At the r2SCAN level, Na2Mg5(PO4)4 (P-1, #2) shows a V/N of 11.2 Å3/atom. Experiment gives Na2Mg5(PO4)4 (P-1) a volume of 11.21 Å³/atom (297 K, diffraction). At the HSE06 level, Li2HfSe3 (C2/m, #12) shows a calculated E_g of 1.96 eV. At the r²SCAN+rVV10 level, the (001) AgBiS2 surface (Pnma, #62) shows a VBM depth below vacuum of 5.91 eV. At the r2SCAN level, the (110) Hf4TlN2 surface (Cmcm, #63) shows a work function φ of 3.58 eV.